First-principles data

LiSi (space group P3m1, no. 156) by MACE-MPA-0 (machine-learned potential) (remark: doubtful: it includes the strain energy of another functional's geometry) => formation energy from the elements -0.06 eV/atom [experiment: LiSi (I41/a): formation enthalpy = -36.61 kJ/mol (powder, 298 K)]
Ti₂SnN (space group R-3m, no. 166) by WC => density of states within about 0.2 eV of the Fermi energy 0.711 states/eV per atom, mean magnitude of the group velocity on the Fermi surface 3.809 10⁵ m/s